* Mo2Ni6Ir [Fmmm]: r2SCAN meta-GGA field gradient's asymmetry (Mo) 0.15, field gradient Vzz (Ir) -1.72 ×10²¹ V/m², field gradient's asymmetry (Ir) 0.25
* PbVO<sub>3</sub>Cl [Pnma, No. 62], on the r2SCAN+rVV10 structure: G₀W₀@HSE06 calculated least direct gap 3.91 eV; vs observed: band gap 2.25 eV (powder, diffuse reflectance)
* Sr<sub>5</sub>TaN<sub>4</sub>F<sub>2</sub> [Amm2, No. 38]: r2SCAN meta-GGA mean electron effective mass 1.30 m_e
* BaLaAgSeS<sub>2</sub> [Cmcm, No. 63]: r2SCAN+SOC undoped conductivity over relaxation time (900 K) 1.6e-05 ×10¹⁸ per Ω m s
* LaFeNiSi2 [I-4m2]: r2SCAN+SOC magnetic anisotropy constant 0.40 MJ/m³, magnetic anisotropy energy 0.21 meV per magnetic atom
* tetragonal AgYTe<sub>2</sub>(001)/cubic Sr<sub>3</sub>BiN(100) heterojunction: r2SCAN+rVV10 with HSE06 band edges (remark: this method missed its lab check) valence offset (film less substrate) -0.83 eV, conduction offset (film less substrate) 0.01 eV
* FeCoNi<sub>6</sub> [P4/mmm, No. 123]: r2SCAN meta-GGA mean Bader basin volume (Fe) 10.1 Å³, mean Bader basin volume (Co) 10.4 Å³, mean Bader basin volume (Ni) 10.9 Å³
* Cu<sub>2</sub>ZnSnTe<sub>3</sub>Se [Cm, No. 8]: r2SCAN+rVV10 rms displacement along one axis at 0 K (Cu) 0.052 Å, rms displacement along one axis at 0 K (Zn) 0.050 Å, rms displacement along one axis at 0 K (Sn) 0.040 Å, rms displacement along one axis at 0 K (Te) 0.039 Å, rms displacement along one axis at 0 K (Se) 0.043 Å
* Ba<sub>3</sub>CuAu [C2/m, No. 12], Au-197 Mossbauer data: r2SCAN+rVV10 quadrupole splitting (Au) -0.79 mm/s, field gradient Vzz (Au) -6.99 ×10²¹ V/m², field gradient's asymmetry (Au) 0.67
* La<sub>2</sub>IrAu<sub>3</sub>Al<sub>4</sub> [P-4m2, No. 115], Ir-193 Mossbauer data: r2SCAN meta-GGA quadrupole splitting (Ir) -1.34 mm/s, field gradient Vzz (Ir) -8.68 ×10²¹ V/m², field gradient's asymmetry (Ir) 0.00
* Bi3Te2S [P-3m1], electrons: r2SCAN+SOC (remark: The undoped crystal's own electrons and holes change the coefficient by 10 μV/K or more up to 10²⁰ per cm³ at 300 K, up to 10²⁰ at 600 K and up to 10²¹ at 900 K, and the second set's often at heavier doping and lower temperature too. Those values, of which some even have their sign reversed, hang on the gap, and on giving electrons and holes the same relaxation time. r2SCAN usually makes a gap too narrow. HSE06 gives these bands a gap of 0.04 eV) Seebeck coefficient at 900 K (doping 1e+18 per cm³) 0 μV/K, Seebeck coefficient at 900 K (doping 1e+19 per cm³) -3 μV/K
* Al(001) in contact with matlockite-type LaOBr(001): r2SCAN+rVV10 spacing 3.61 Å